r2SCAN+U+rVV10 run on MnF₃ (manganese trifluoride) (space group P2/c) finished: mean atomic volume = 11 Å³/atom; vs expt.: MnF3 (C2/c): volume 12.55 Å³/atom (diffraction)
r2SCAN+rVV10 run on Cs2AlIO6 (space group Fm-3m) finished: mean atomic volume = 13 Å³/atom
PBE run on K₂O (dipotassium oxide) (space group P4₂/mnm) finished: mean atomic volume = 27 Å³/atom; vs expt.: K2O (Fm-3m): volume 22.22 Å³/atom (diffraction)
r2SCAN run on LiLa₄AuO₈ (space group Cmmm) finished: mean atomic volume = 15 Å³/atom; vs expt.: volume 14.80 Å³/atom (diffraction)
r2SCAN+D4 run on PBrCl2 (space group P-1) finished: mean atomic volume = 30 Å³/atom
r2SCAN+rVV10 run on TlCuP₂S₆ (space group R3) finished: mean atomic volume = 21 Å³/atom
r2SCAN run on Zr₃CuH₄ (space group P4/mmm) finished: mean atomic volume = 11 Å³/atom
PBE run on SiO₂ (silicon dioxide) (space group Ama2) finished: mean atomic volume = 16 Å³/atom; vs expt.: SiO2 (P3121): volume 12.56 Å³/atom (diffraction)
r2SCAN run on Sc₂SnC MAX phase finished: mean atomic volume = 18 Å³/atom
PBE run on U₄Pd₇Ga₆ (space group Im3̄m) finished: mean atomic volume = 19 Å³/atom
r2SCAN run on Hf2Zr2Al2Si (space group Cmmm) finished: mean atomic volume = 19 Å³/atom
r2SCAN+U run on Li₂WTcO₆ (space group Pc) finished: mean atomic volume = 10 Å³/atom
PBE run on MgNi₂Si (space group Pmmn) finished: mean atomic volume = 14 Å³/atom
PBE run on BaCrSe₂ (space group Cmcm) finished: mean atomic volume = 29 Å³/atom
r2SCAN+U run on gammaII-lithium iron silicate finished: mean atomic volume = 10 Å³/atom; vs expt.: Li2FeSiO4 (Pmn21): volume 10.44 Å³/atom (diffraction)
r2SCAN+rVV10 run on ScHfBr₄F₂ (space group Cmmm) finished: mean atomic volume = 25 Å³/atom
r2SCAN+rVV10 run on LaMnSnF (space group P4/nmm) finished: mean atomic volume = 21 Å³/atom
r2SCAN+U run on K₁₃Fe₄O₁₇ (space group P1̄) finished: mean atomic volume = 18 Å³/atom
r2SCAN+rVV10 run on SrGdAu₂Sb₂ (space group P6₃/mmc) finished: mean atomic volume = 26 Å³/atom
r2SCAN run on KRuO₃ (space group Fd3̄m) finished: mean atomic volume = 14 Å³/atom
PBE run on KFeCl4 (space group Ama2) finished: mean atomic volume = 34 Å³/atom; vs expt.: KFeCl4 (P21): volume 29.37 Å³/atom (293 K, diffraction)
r2SCAN+U run on perovskite thallium manganese fluoride finished: mean atomic volume = 15 Å³/atom
r2SCAN run on Rh₄CuAl₃ (space group P4/mmm) finished: mean atomic volume = 13 Å³/atom
r2SCAN run on Li₅Mn₃Sb₄ (space group I4̄2m) finished: mean atomic volume = 23 Å³/atom